Computed values

According to PET-OMat-S (machine-learned potential), AgNi2Cu3 (space group P6/mmm, #191) (remark: without LO-TO splitting) has a maximum zone-center phonon frequency (no LO-TO splitting) of 357 cm-1.

According to HSE, RbKAuAs (space group P2_1/m, #11) (remark: doubtful) has a hole eff. mass (directional harmonic avg.) of 1.697 m_0.

At the MACE-MPA-0 (machine-learned potential) level, K2TiTeO6 (space group Fm-3m, #225) shows a volume of 12.4 Å³ per atom.

At the HSE level, Fr2MoAuI6 (space group Fm-3m, #225) shows a formation energy per atom of -0.85 eV atom⁻¹.

At the HSE level, 1T-SiTe2 (under biaxial strain of +2.4% in the (0001) plane) shows a theoretical electronic band gap of 0.00 eV.

According to HSE, Ag3AuSe2 (space group R32) (on the lattice of Ag3AuS2) has a theoretical E_g (direct) of 2.138 eV. In the lab, unstrained Ag3AuSe2 (I4132) shows a band gap of 0.9 eV (powder, diffuse reflectance).

According to r²SCAN+D3(BJ), In2TeS (space group P1) has a highest zone-center phonon frequency of the computed cell of 265.8 cm-1.

According to rVV10, In2TeS4 (space group C2/m, #12) (under biaxial strain of -0.75% in the (001) plane) (remark: without LO-TO splitting) has a maximum zone-center phonon frequency (no LO-TO splitting) of 327 cm-1.

At the r²SCAN+rVV10 level, Hf2NbS3Te3 (space group P3m1, #156) (remark: without LO-TO splitting) shows a maximum zone-center phonon frequency (no LO-TO splitting) of 317 cm-1.

According to MEAM (force field), Pt3Al (space group Pm-3m, #221) (under biaxial strain of +1.6% in the (110) plane) has a lowest ω_opt(Γ) (< 0 if imaginary) of 120.7 cm-1.

At the GGA-PBEsol level, MnTe (space group Cmc21) shows a volume of 29.0 Å³ per atom. Experimentally, MnTe (P63/mmc) has a volume of 26.62 Å³/atom (diffraction).

At the PET-OMat-S (machine-learned potential) level, TiPt6Si4 (space group P-6m2, #187) shows a lowest ω_opt(Γ) (< 0 if imaginary) of 43.57 cm-1.

According to r²SCAN, La2Cu2I (space group P-6m2, #187) has a phonon resistivity ρ_ph perpendicular to c at T = 300 K of 63.47 micro-ohm cm, a 300 K lattice-scattering resistivity along c of 1112 micro-ohm cm, an electron-phonon coupling constant λ of 0.560 and a 300 K electron mean free path of 2.928 nm.

According to GGA-PBEsol, Be2Cd3STe4 (space group Imm2, #44) has a conduction-band effective mass of 0.13 m_0.

At the GGA-PBEsol level, Ga2AlSbTe3 (space group Cm, #8) shows a Hill shear modulus of 20.06 GPa, an E_Hill of 49.83 GPa, a VRH Poisson's ratio of 0.242, an aggregate compressional wave velocity V_P of 3.351 km s⁻¹, a transverse wave speed c_T in a polycrystalline solid of 1.954 km s⁻¹ and a Debye temperature from elastic constants of 207.0 K.

According to r²SCAN+D3(BJ), KAgCaSeS (space group P-1, #2) has a hole eff. mass (directional harmonic avg.) of 2.085 m_0.

According to HSE, CaO2 (space group Pa-3, #205) (remark: without LO-TO splitting) has a maximum zone-center phonon frequency (no LO-TO splitting) of 955 cm-1.

According to GGA-PBEsol, ordered Cd0.25Zn0.75S (space group R3m, #160) has a volume of 20.5 Å³ per atom.

According to GGA-PBEsol, BiNbO4 (space group C2/c, #15) (under biaxial strain of +2% in the (001) plane) has a strain energy E_s of 5.176 meV atom⁻¹ and a ⟨σ_∥⟩ (tension positive) of 2.920 GPa.

At the HSE level, EuSb2O4I (space group P4/mmm, #123) (remark: doubtful) shows a theoretical electronic band gap of 1.44 eV.

According to GGA-PBEsol, ZrAgAu4 (space group F-43m, #216) has a lowest ω_opt(Γ) (< 0 if imaginary) of -41.00 cm-1.

According to GGA-PBEsol, Ti6In2O (space group Fm-3m, #225) has a Hill shear modulus of 57.31 GPa, an E_Hill of 151.1 GPa, a single-crystal elastic constant C11 of 173.1 GPa, a single-crystal elastic constant C12 of 121.3 GPa, a single-crystal elastic constant C44 of 96.80 GPa and a VRH Poisson's ratio of 0.318.

According to GGA-PBEsol, Ag5AuCu2 (space group I4/mmm) (remark: without LO-TO splitting) has a maximum zone-center phonon frequency (no LO-TO splitting) of 218 cm-1.

At the PBEsol+DMFT level, MoGa3 (space group Pm-3m, #221) shows a max. long-lived d moment (PM state) of 0.755 Bohr magnetons, a largest instantaneous d-shell moment m_inst of 1.921 Bohr magnetons and a mass enhancement factor of 1.701.